Simulation summary

Task: estimate the DFT (LDA) result for N (nitrogen) (C2221) (at 0.5 GPa).
Answer: volume per atom 16.2 Å3/atom

Q: What does rVV10 give for Ni4Ag3In3 (P2/m) (remark: doubtful: it includes the strain energy of another functional's geometry)?
A: The ΔHf is 0.08 eV atom⁻¹.

Q: What does DFT-r2SCAN give for Cs2MoBr5I (I4mm) (-1.5% biaxial strain in the (001) plane)?
A: The density of states within about 0.2 eV of the Fermi energy is 0.648 states/eV per atom, the spin polarization near the Fermi level is 100 % and the maximum site-projected spin moment is 1.798 μ_B.

Task: estimate the OFR2 result for InB5AsSb5 (P3m1).
Answer: density of states within about 0.4 eV of the Fermi energy 0.087 states/eV per atom

Task: estimate the DFT-r2SCAN result for Zn5In2S8 (I-4m2) (+0.8% uniaxial strain along [110]).
Answer: average electron effective mass 0.20 m₀

Task: estimate the MN12-SX result for Mg2CdAs2O8 (P-1).
Answer: computed Eg (direct) 4.619 eV

Task: estimate the r2SCAN+SOC result for Y5Ti3N8 (R-3m) (C2/m order with 50% unlike pairs).
Answer: density of states within about 0.4 eV of the Fermi energy 0.278 states/eV per atom and E − E(R-3m ordering) 0.000 meV atom⁻¹

Q: What does DFT-r2SCAN give for TaFeP (Pnma)?
A: The volume per atom is 12.5 Å3/atom.

Task: estimate the DFT-r2SCAN result for BaSr3Ti4O12 (Amm2).
Answer: volume per atom 12.2 Å3/atom

Q: What does HSE06+D3 give for C2H6Zn (P21/c) (on the lattice of C2H6Cd)?
A: The computed Eg (direct) is 5.535 eV.

Q: What does MACE-MPA-0 (machine-learned potential) give for NbCo3Ti2 (P4/mmm) (remark: without LO-TO splitting)?
A: The maximum zone-center phonon frequency (no LO-TO splitting) is 269 cm-1.

Task: estimate the DFT-r2SCAN result for Ta2CoIrSi2 (P-4m2) (remark: doubtful).
Answer: harmonic mean of the directional hole effective masses 0.544 m₀

Q: What does DFT-PBEsol give for TiSb3P (Pm) (+1% uniaxial strain along [010])?
A: The computed bandgap energy is 0.00 eV.

Task: estimate the DFT-HSE06 result for InGaSTe (Ima2) (at 4.5 GPa) (remark: doubtful: the gap is so narrow that the bands may be inverted).
Answer: average electron effective mass 0.29 m₀

Task: estimate the RPA@PBEsol result for Mn4Ga (I4/m) (remark: doubtful: it includes the strain energy of another functional's geometry).
Answer: ΔHf -0.04 eV atom⁻¹

Experimentally, Cu2HgGeS4 (I-42m) has a volume of 19.84 Å³/atom (diffraction).
Q: What does DFT-PBEsol give for stannite Cu2HgGeS4?
A: The volume per atom is 19.5 Å3/atom.